Calculated properties

Compound  Symmetry  Case  Method  Remark  Result  measured
Sc4As3Te  R-3m  spin-orbit: if heavy  the Boltzmann equation for a metal (r²SCAN, scaled by Ziman's formula, with PBEsol's spin-orbit correction)  -  Ziman resistivity ρ_e-ph at T = 77 K (r²SCAN plus SOC correction, if any) 3.30 μΩ cm  -
BaSn5S6  P21  temperature: 600, bands: hse06, carriers: holes, doping: 19  r²SCAN's bands fitted to HSE06's (with spin-orbit coupling)  -  E_g used (HSE06+SOC) 1.69 eV  -
Cs3Na2TlV2O8  Pm  -  HSE06  -  calculated minimum vertical gap between the valence and conduction bands 5.36 eV; calculated band gap in the presence of spin-orbit coupling 4.98 eV  -
Ca2SbI  R3m  -  r²SCAN with the gap of HSE06, with independent particles  -  imaginary refractive index k of the film at 193 nm 1.63; n (film, λ = 193 nm) 1.85  -
LiNiCr(PO4)2  Cm  temperature: 300  Boltzmann equation in the hybrid HSE06  without scattering by spins  mean phonon thermal conductivity at 300 K from Boltzmann transport with the HSE06 hybrid functional 8.00 W/(m·K); lattice thermal conductivity along the least conductive direction at 300 K (BTE, HSE06) 5.57 W/(m·K); κ_L anisotropy (max/min) at 300 K from the HSE06 phonon BTE 1.71  -
Bi2HfO4Se  P21/c  -  G0W0@r²SCAN  -  onset of fast hole impact ionization (II) in one-shot GW 5.6 eV; G0W0 electron lifetime at 15 eV above the CBM 0.82 fs; calculated G0W0 band gap used for the impact ionization rates 1.84 eV  -
potassium palladium telluride (K2PdTe)  Cmcm  -  r²SCAN+rVV10  -  G 10 GPa; E 28 GPa  -
Zr2BAs  P6_3/mmc  -  r2SCAN  -  magnetic moment per atom 0.00 μB per atom  -
Mg6B2N  P-6m2  -  PBEsol  -  energy relative to competing phases 90 meV/atom; density of states at the Fermi level 0.22 per eV per atom  -
monoclinic GaTe  -  -  r²SCAN+rVV10  -  formation energy from the elements -0.42 eV atom⁻¹  formation enthalpy -78.8 kJ/mol (298 K, calorimetry)
calcium copper oxide (CaCuO2)  P4/mmm  temperature: 300  Boltzmann equation in r²SCAN+U  -  average frequency-normalised phonon broadening at 300 K from r2SCAN+U Boltzmann transport calculations 3.11 %; proportion of κ_lat due to intermode phonon tunnelling at 300 K (Boltzmann transport, r²SCAN+U) 4.05 %  -
ordered Cu2Cd0.5Zn0.5P8  P-1  -  r²SCAN+rVV10  -  calculated E_gap 0.76 eV  -
NaBa4Be2Zr2B6O18ICl2  P42nm  -  PBEsol  -  density ρ 4.20 g/cm^3  -
CdGeAs2  Pna2_1  -  DD-r²SCANH with spin-orbit coupling  -  calculated E_gap 0.57 eV  CdGeAs2 (I-42d): band gap 0.57 eV
Cu3Pt6SiB3S14  P222_1  -  PBEsol  -  density ρ 6.97 g/cm^3; energy relative to competing phases 25 meV/atom  -
Ta5B12  R-3m  -  r2SCAN  -  intrinsic resistivity at 300 K 13.6 μΩ cm  -
Mg2Zn2Si3As6S  P1  -  r²SCANh  -  volume per atom 22.2 Å^3/atom  -
Ca2GeTeO7  Imma  -  HSE06  -  formation energy from the elements -2.10 eV atom⁻¹  -
(111)-oriented Cs2RbHf3Ge3SbO16 surface  Cmc2_1  -  r2SCAN  -  E_surf 0.86 J/m²  -
Y6Sc7Te8Se6  R-3  -  r2SCAN  -  B_0 66 GPa  -
La-Mg-Zn compound LaMg11Zn  C2/m  -  r2SCAN  -  magnetic moment per atom 0.00 μB per atom  -
Pb4MgSeS4  I4/m  -  r2SCAN  without LO-TO splitting  highest phonon wavenumber at q = 0 (without LO–TO splitting) 229 cm-1  -
ScAsSe2S  P2_1/m  -  HSE06  or more  HSE06 conduction-band effective mass in the heavy-mass direction 50 m_0  -
NaCdPO4  Pnma  -  r²SCAN+rVV10  -  density ρ 4.35 g/cm^3; energy relative to competing phases -30 meV/atom; cohesive energy (E_coh) 4.73 eV atom⁻¹  -
MgSi8C8  P-6m2  -  PBEsol  -  B_0 199 GPa  -
lithium barium niobium nitride (Li3Ba2NbN4)  C2/c  -  r2SCAN  -  volume per atom 15.4 Å^3/atom  -
Sc-Ti-Zn compound ScTi3Zn4  Im-3m  start: r²SCAN  G0W0@r²SCAN  -  G0W0 electron lifetime at 2 eV 2.8 fs; G0W0 electron inelastic mean free path at 2 eV 0.8 nm; τ_h at 2 eV (G₀W₀) 2.5 fs; hole IMFP at 2 eV (G0W0) 1.6 nm; G0W0 electron inelastic mean free path at 5 eV 0.5 nm  -
rhombohedral PZT (PbZr0.75Ti0.25O3)  R3c  -  r2SCAN  -  formation energy from the elements -2.66 eV atom⁻¹  -
(11-20)-oriented ordered RbNaSnSbBr0.5Cl0.5 surface  R3m  -  r²SCAN+rVV10  -  E_surf 0.47 J/m²  -
hafnium titanium aluminum nitride (HfTiAlN)  P6_3mc  spin-orbit: if heavy  the Boltzmann equation for a metal (r²SCAN, scaled by Ziman's formula, with PBEsol's spin-orbit correction)  -  Ziman resistivity ρ_e-ph at T = 77 K (r²SCAN plus SOC correction, if any) 1.91 μΩ cm  -
ScP3O9  Cc  -  r2SCAN  -  formation energy from the elements -2.68 eV atom⁻¹  -
strontium tantalum nitride (SrTa2N4)  P2_1/c  -  HSE06  -  calculated E_gap 3.95 eV  -